DFT results

| formula | symmetry | system | experiment | functional | remark | result |
|---|---|---|---|---|---|---|
| ordered Mg0.5Zn0.5Cl2 | #14 | - | - | HSE06 hybrid DFT | - | theoretical minimum direct energy gap 5.97 eV |
| SiS | #36 | - | - | HSE06 hybrid DFT | - | theoretical minimum direct energy gap 0.97 eV |
| MoZnN2 | #194 | - | - | r2SCANh | - | theoretical minimum direct energy gap 2.26 eV; theoretical energy gap including spin-orbit interaction 1.29 eV; mass per unit volume 8.03 g/cm^3; energy above the convex hull of competing phases 17 meV per atom |
| TaAl2CsO6 | #88 | - | - | HSE06 hybrid DFT | - | theoretical minimum direct energy gap 5.44 eV; mass per unit volume 4.04 g/cm^3; energy above the convex hull of competing phases 58 meV per atom |
| AuTmTe2 | #164 | - | - | HSE06 hybrid DFT | 4f levels left out | theoretical minimum direct energy gap 1.26 eV; theoretical energy gap including spin-orbit interaction 0.30 eV |
| MoO3 | #63 | without spin polarization | MoO3 (molybdite, Pnma): density 4.72 g/cm³; MoO3 (orthorhombic alpha-MoO3, Pnma): smallest direct gap 3.2 eV (nanostructure, diffuse reflectance spectroscopy) | HSE06 hybrid DFT | - | theoretical minimum direct energy gap 3.10 eV; mass per unit volume 4.20 g/cm^3 |
| Al2In4AgLi5Te12 | #82 | - | - | HSE06 hybrid DFT | - | theoretical minimum direct energy gap 2.25 eV |
| GaBe3CuO5 | #160 | - | - | HSEsol | - | theoretical minimum direct energy gap 3.75 eV; mass per unit volume 4.87 g/cm^3; energy above the convex hull of competing phases 45 meV per atom |
| TaAl3Ga2PbO11 | #186 | - | - | HSE06 hybrid DFT | - | theoretical minimum direct energy gap 5.52 eV |
| HfAlTe3 | #148 | - | - | HSE06+D3 | - | theoretical minimum direct energy gap 0.98 eV; mass per unit volume 6.81 g/cm^3; energy above the convex hull of competing phases 117 meV per atom |
| ScMn3O6 | #1 | - | - | HSE06 hybrid DFT | - | theoretical minimum direct energy gap 2.53 eV |
| AgLiS | #166 | - | - | HSE06 hybrid DFT | - | theoretical minimum direct energy gap 1.94 eV |